Calculations on HgCdTeS in Pmc2<sub>1</sub> with r2SCAN+rVV10 yield a density ρ of 6.60 g/cm³, an energy above the lowest-energy combination of other phases of 86 meV per atom and a cohesion energy of 2.28 eV atom⁻¹. With r2SCAN+rVV10, we obtain for NaMnCl4 in C2/c a volume per atom of 23.4 A^3/atom. With r2SCAN, we obtain for the (113) surface of SrPb<sub>7</sub>Zr<sub>4</sub>Ti<sub>4</sub>O<sub>24</sub> in Fmm2 a surface energy γ of 1.10 J m-2. With LDA, we obtain for CoNi12Ge3 in P4/mmm a calculated band gap of 0.00 eV. Calculations on orthorhombic MnCoSi in Pnma with r2SCAN yield a maximum local magnetic moment of 3.37 μB, a magnetisation μ<sub>0M</sub> of 1.28 T, an unsigned degree of spin polarisation at E<sub>F</sub> of 5 % and an energy of the lowest non-ferromagnetic order relative to the ferromagnetic state of 78 meV per magnetic atom. As measured, it has an ordered moment of 2.2 μB (for Mn, roughly, in the non-collinear state). Calculations on Bi7Ga16WS32 in I4 with r2SCAN yield a formation energy from the elements of -0.68 eV atom⁻¹. Calculations on GeSi<sub>53</sub> in F-43m with HSE06 yield a formation energy from the elements of 0.00 eV atom⁻¹. Calculations on B3 AlP with HSEsol yield a formation energy from the elements of -0.71 eV atom⁻¹. In the lab, it shows a formation enthalpy of -166.5 kJ/mol (single crystal, 298 K). Calculations on Y<sub>2</sub>AlSi<sub>2</sub> in Immm with r2SCAN yield a magnetic moment per atom of 0.00 μ_B/atom. With the study of a defect (r2SCAN, against HSE06's band edges), we obtain for Ga on Si's site in beta-Si3N4 in P63/m a formation energy of the defect with the Fermi level at mid-gap, under growth conditions that favour it of 0.38 eV. With r2SCAN, we obtain for ScCuGe in P6<sub>3</sub>mc a density ρ of 6.15 g/cm³, an energy above the lowest-energy combination of other phases of -63 meV per atom, a cohesion energy of 4.64 eV atom⁻¹ and a DOS(E<sub>F</sub>) of 0.12 per eV per atom. Calculations on SrAcCrO<sub>4</sub> in I4mm with r2SCAN yield a bulk modulus B<sub>0</sub> of 150 GPa. Calculations on Ba24Cr7TeO48 in Cm with r2SCAN yield a density ρ of 4.64 g/cm³, an energy above the lowest-energy combination of other phases of 52 meV per atom and a cohesion energy of 5.23 eV atom⁻¹. Calculations on CuBS2 in I-42d with r2SCAN yield a minimum swap energy ΔE<sub>swap</sub> over pairs of unlike atoms of 2.48 eV. Calculations on Re<sub>3</sub>Fe<sub>13</sub> in Amm2 with r2SCAN yield a formation energy from the elements of 0.05 eV atom⁻¹. Calculations on Pb<sub>4</sub>Bi<sub>2</sub>Se<sub>7</sub> in R-3m with r2SCAN yield a volume per atom of 29.8 A^3/atom. With r2SCAN, we obtain for GdGa in Cmcm a maximum local magnetic moment of 7.25 μB, a magnetisation μ<sub>0M</sub> of 1.83 T, an unsigned degree of spin polarisation at E<sub>F</sub> of 16 % and an energy of the lowest non-ferromagnetic order relative to the ferromagnetic state of 6 meV per magnetic atom. Experiment gives GdGa (Cmcm) an ordered moment of 6.7 μB (for Gd, 3.6 K, neutron powder diffraction). With DD-r2SCANH with spin-orbit coupling, we obtain for Na2TiGeO5 in P4/nmm an E<sub>g</sub>^dir − E<sub>g</sub> (DD-r2SCANH) of 0.19 eV. Calculations on LiBiGe<sub>3</sub>Te<sub>5</sub> in R3m with r2SCAN yield a density ρ of 6.22 g/cm³, an energy above the lowest-energy combination of other phases of 59 meV per atom and a cohesion energy of 2.93 eV atom⁻¹. Calculations on TaAg<sub>8</sub>Ge<sub>7</sub>Si<sub>8</sub>P<sub>24</sub> in Cm with r2SCAN yield a calculated band gap of 0.07 eV. Calculations on Ba<sub>2</sub>AuBi in Fm-3m with G0W0@r2SCAN (with r2SCAN's spin-orbit coupling added) yield a calculated lowest direct G₀W₀ quasiparticle gap including SOC of 1.06 eV and a calculated difference between the direct and fundamental band gaps (G0W0+SOC) of 0.29 eV. With HSE06, we obtain for CdIn<sub>4</sub>As<sub>4</sub>Se in Pmn2<sub>1</sub> a calculated E<sub>g</sub> (direct) of 0.45 eV and a calculated SOC-corrected band gap of 0.36 eV. With r2SCAN, we obtain for LiWO<sub>2</sub>(PO<sub>4</sub>) in Pna2<sub>1</sub> a magnetic moment per atom of 0.00 μ_B/atom. With r2SCAN+rVV10, we obtain for AgCuHgSnSe<sub>4</sub> in I-4 (elements: metals) a minimum swap energy ΔE<sub>swap</sub> over pairs of unlike atoms of 0.11 eV.